compound	symmetry	system	functional	remark	result	measured
ordered SrZr0.5Ti0.5O3	P4/mbm, No. 127	-	LAK	doubtful	m_e* 0.76 mₑ	-
W	Fm-3m	-	DFT (LDA)	-	near-Fermi-level density of states (DOS, window half-width ≈ 0.2 eV) 1.306 states/eV per atom	-
MnCo	Pm-3m, No. 221	under biaxial strain of +3% in the (111) plane	MEAM (force field)	-	elastic strain energy 19.76 meV per atom; average in-plane normal stress (+ tensile, − compressive) 8.909 GPa	-
ZrHfS4	P-4m2	-	HSE06@PBE	-	calculated band gap 1.8 eV	-
TiCo2Mn	Fm-3m, No. 225	-	DFT (LDA)	-	near-Fermi-level density of states (DOS, window half-width ≈ 0.2 eV) 0.561 states/eV per atom; average Fermi velocity 2.567 10⁵ m/s; spin polarisation in the vicinity of the Fermi level 23.88 %; largest local magnetic moment (spin contribution) 2.835 Bohr magnetons	-
strontium nitride chloride	R-3m, No. 166	-	CHGNet 0.3.0+D3(BJ) (machine-learned potential)	-	volume per atom 23 Å3/atom	volume = 22.81 Å³/atom (diffraction)
ScFeO3	R3c, No. 161	-	r²SCAN+rVV10	-	near-Fermi-level density of states (DOS, window half-width ≈ 0.2 eV) 0.336 states/eV per atom; spin polarisation in the vicinity of the Fermi level -34.55 %; largest local magnetic moment (spin contribution) 4.023 Bohr magnetons	ordered moment = 3.71 μB (for Fe, roughly, at 5 K)
Au2CuSn3	Cmc21, No. 36	under biaxial strain of +2% in the (001) plane	DFT-PBE	doubtful	elastic strain energy 7.037 meV per atom	-
AlPO4	I-4	+2.4% uniaxial strain along [110]	MACE-MPA-0 (machine-learned potential)	-	lowest zone-center optical phonon frequency (negative if imaginary) 94.06 1/cm	-
Sr3Te2O9	R-3c	-	DFT-PBE	-	calculated E_g^dir 2.402 eV	-
Sn2ZrGeS4Se4	C2, No. 5	-	DFT-PBEsol	-	calculated band gap 1.2 eV	-
Ba3AsPO8	R3m	-	HSE06@PBE	-	calculated band gap 6.4 eV	-
ordered InP0.5As0.5	P-4m2, No. 115	-	PET-MAD-S 1.6 (machine-learned potential)	-	volume per atom 27 Å3/atom	-
Ga3PAs2	P63mc	-0.8% biaxial strain in the (10-10) plane	DFT-PBEsol	-	volume per atom 22 Å3/atom	-
ordered Ga0.25Al0.75P0.5Sb0.5	R3m, No. 160	-	DFT-PBE	-	ΔH_f -0.3 eV/atom	-
barium iron niobate	P4/mmm, No. 123	-	PET-OMat-S (machine-learned potential)	not the ground state	lowest zone-center optical phonon frequency (negative if imaginary) -107.5 1/cm	-